Calculated properties

Formula; Space group; System; Method; Remark; Result; lab value
CaAgTeI; No. 166; -; rMS-RPBEl; -; computed smallest direct gap 2.183 eV; -
AuRuNiSi3; No. 6; -; rev-vdW-DF2; -; computed band gap 0.00 eV; -
Cd2Zn2STe3; R3m; on the lattice of Mg2Zn2STe3; HSE06 hybrid DFT; -; computed band gap 0.98 eV; -
Ba2SrTi3O9; No. 8; -; vdW-DF-C09; -; hole mass (harmonic mean over directions) 1.134 m_e; -
germanium selenide; No. 221; -; rSCAN; -; "density of states within about 0.2 eV of the Fermi level 0.559 states/eV per atom; mean Fermi velocity 7.424 10⁵ m/s"; -
MnFe2Ni5; No. 65; -; LDA (VWN); -; "density of states within about 0.2 eV of the Fermi level 1.067 states/eV per atom; spin polarisation near the Fermi level -6.78 %; largest spin moment on one atom 2.572 μB"; -
Fe2CoNiGe8; Immm; -; r2SCAN meta-GGA; -; volume 16.7 Å³ per atom; -
Mg2HgZnSe3S; Cm; -; r2SCAN meta-GGA; -; hole mass (harmonic mean over directions) 0.386 m_e; -
ordered CaAl1.5Ga2.5; No. 38; +1% biaxial strain in the (010) plane; HSE06 hybrid DFT; -; density of states within about 0.2 eV of the Fermi level 0.192 states/eV per atom; -
Lu2C2N4O; No. 15; -1.5% biaxial strain in the (001) plane; HLE16; -; computed band gap 4.38 eV; -
Ti3VTe6; No. 148; -; DFT (PBEsol); -; lowest optical phonon at the zone centre (negative if imaginary) 81.78 cm⁻¹; -
Ta2InSe2S2; Cc; Cc order with 71% unlike pairs; DFT-LDA; doubtful: it includes the strain energy of another functional's geometry; energy of formation -0.99 eV per atom; -
Fe4CoAl2; No. 166; at 6 GPa; DFT-LDA; -; net moment 0.96 μB per atom; -
MnFeCo2Ni4; No. 25; -; PET-OMat-S (machine-learned potential); -; volume 11.1 Å³ per atom; -
potassium hexachlorocadmate; No. 167; -3% biaxial strain in the (0001) plane; HSE06 hybrid DFT; -; "lattice constant a 11.88 Å; lattice constant c 15.32 Å; density 2.564 g/cm³; mean distance to the nearest neighbour 2.830 Å; shortest distance from Cd to its first shell of neighbours 2.644 Å; longest distance from Cd to its first shell of neighbours 2.644 Å"; unstrained K4CdCl6 (R-3c): a = 12.06, c = 14.77 Å (diffraction), density 2.655 g/cm³ (single crystal, 293 K, flotation)
Ag3Mn3VSe8; No. 166; -; PET-OMat-S (machine-learned potential); without LO-TO splitting; top optical phonon 220 cm⁻¹; -
ordered PtGe0.5Sn0.5; No. 43; -; PET-OMat-S (machine-learned potential); -; bulk modulus 122 GPa; -
C8H6S2; No. 14; -; TPSSh; -; computed band gap 3.23 eV; -
TaCo2; No. 139; -; DFT (PBEsol); -; volume 12.7 Å³ per atom; TaCo2 (Fd-3m): volume 12.59 Å³/atom (diffraction)
Pb2ZnSn3S6; No. 12; on the lattice of Pb2CdSn3S6; HSE06 hybrid DFT; -; "computed smallest direct gap 1.002 eV; median energy of the optical transitions 3.264 eV"; -
LaLuAl2O6; No. 123; at 12 GPa; TPSS; -; volume 9.7 Å³ per atom; -
FeZrF6; P4/mmm; P4/mmm order with 67% unlike pairs; HSE06 hybrid DFT; -; net moment 0.50 μB per atom; -
C12H12Br2Cl2CuN2; No. 2; +3% biaxial strain in the (001) plane; HSE06+D3; -; computed band gap 2.90 eV; -
Ga3B3As4P2; P3m1; -; PBEsol+D3(BJ); doubtful: it includes the strain energy of another functional's geometry; energy of formation 0.05 eV per atom; -